First-principles data

HSE06 predicts that orthorhombic O3ScV in #62 (uniaxially strained by +0.5% along [010]) has a magnetic moment per atom of 0.40 Bohr magnetons per atom.

LDA+SOC predicts that O in P42/mnm (at 2 GPa) has a magnetic moment per atom of 1.00 Bohr magnetons per atom.

LDA gives trigonal Cl6Mn2Pb in #162 (uniaxially strained by -2% along [0001]) a magnetic moment per atom of 1.11 Bohr magnetons per atom.

PBEsol gives monoclinic Ag4Ni7 in #12 (in the Pt7Ag4 lattice) a magnetic moment per atom of 0.35 Bohr magnetons per atom.

In experiments on AlCrFe2 (L21, Fm-3m), the saturation moment per atom is 0.417 μB (4.2 K). SCAN gives cubic AlCrFe2 in #216 a magnetic moment per atom of 1.77 Bohr magnetons per atom.

In experiments on CoPd3 (phase not stated), the saturation moment per atom is 0.85 μB (extrapolated to 0 K and infinite field, magnetic induction). HSE06 gives CoPd3 in I4/mmm a magnetic moment per atom of 0.77 Bohr magnetons per atom.

LDA predicts that cubic AlCo8Fe4Si3 in #221 has a magnetic moment per atom of 1.27 Bohr magnetons per atom.

WC predicts that cubic CrIrTiZn in #216 (-3% strain along [001], no Poisson relaxation) has a magnetic moment per atom of 0.73 Bohr magnetons per atom.

HSE06 predicts that tetragonal Al2Fe2Y in #139 (remark: doubtful: it relaxed to a cell whose proportions differ from the given one's by over 8%) has a magnetic moment per atom of 1.06 Bohr magnetons per atom.

PBEsol+SOC predicts that hexagonal Rh2RuSn3U3 in #174 ((0001) in-plane biaxial strain of +0.5%) has a magnetic moment per atom of 0.53 Bohr magnetons per atom.

rSCAN predicts that La2RuAlO6 in R-3 has a magnetic moment per atom of 0.10 Bohr magnetons per atom.

PBEsol gives trigonal Al5Co in #164 (in the PtAl5 lattice) a magnetic moment per atom of 0.09 Bohr magnetons per atom.

PBEsol predicts that ReNi7 in Fm-3m has a magnetic moment per atom of 0.26 Bohr magnetons per atom.

HSE06+D3(BJ) gives trigonal Nb3S4Se4Ti in #156 a magnetic moment per atom of 0.23 Bohr magnetons per atom.

PBEsol gives cubic H6NaPrRu in #216 a magnetic moment per atom of 0.22 Bohr magnetons per atom.

Experiment gives Cu2Si2U (I4/mmm) a saturation moment per atom of 0.31 μB (single crystal, 4.2 K, magnetisation). PBEsol+SOC gives tetragonal Cu2Si2U in #129 a magnetic moment per atom of 0.36 Bohr magnetons per atom.

LDA (VWN) predicts that monoclinic BiBr6Cr in #5 has a magnetic moment per atom of 0.38 Bohr magnetons per atom.

PBEsol predicts that monoclinic Ca2O8Ru3 in #12 has a magnetic moment per atom of 0.11 Bohr magnetons per atom.

PBEsol+SOC predicts that MgMn5Se6 in P-62m has a magnetic moment per atom of 2.06 Bohr magnetons per atom.

PBE0 gives monoclinic ordered MgMnS1.5Te0.5 in #8 (moments aligned ↑↑↓) a magnetic moment per atom of 0.42 Bohr magnetons per atom.

LAK gives cubic Co2MgTa in #225 a magnetic moment per atom of 0.23 Bohr magnetons per atom.

PBEsol+SOC gives tetragonal InPd6V in #123 a magnetic moment per atom of 0.05 Bohr magnetons per atom.

HSE06 gives EuPt in P63/mmc a magnetic moment per atom of 3.55 Bohr magnetons per atom.

SOGGA predicts that orthorhombic CaO3V has a magnetic moment per atom of 0.06 Bohr magnetons per atom.

LDA (VWN) gives cubic Ga4Mn in #229 ((110) in-plane biaxial strain of +2%) (remark: not the ground state) a magnetic moment per atom of 0.10 Bohr magnetons per atom.

r2SCAN predicts that tetragonal Ruddlesden–Popper Ca3Mn2O7 (remark: not the ground state) has a magnetic moment per atom of 0.50 Bohr magnetons per atom.

Measurements on unstrained CoFe2Si (F-43m) find a saturation moment per atom of 1.22 μB (polycrystal, 5 K, SQUID magnetometry at 5 T). HSE12s predicts that inverse Heusler CoFe2Si ((001) in-plane biaxial strain of +1%) (remark: doubtful: the run may have ended in a false, metastable or unconverged electronic or spin state) has a magnetic moment per atom of 1.83 Bohr magnetons per atom.

rVV10 gives AlB2-type chromium diboride (uniaxially strained by +0.5% along [0001]) a magnetic moment per atom of 0.00 Bohr magnetons per atom.

optB88-vdW gives rhombohedral CoNiO3 in #148 a magnetic moment per atom of 0.20 Bohr magnetons per atom.

WC predicts that tetragonal AlCoNi2 in #123 has a magnetic moment per atom of 0.44 Bohr magnetons per atom.

optB88-vdW gives tetragonal iron antimonate in #109 ((001) in-plane biaxial strain of +2.4%) a magnetic moment per atom of 0.00 Bohr magnetons per atom.

PBEsol gives tetragonal MgMnPd6 in #107 a magnetic moment per atom of 0.57 Bohr magnetons per atom.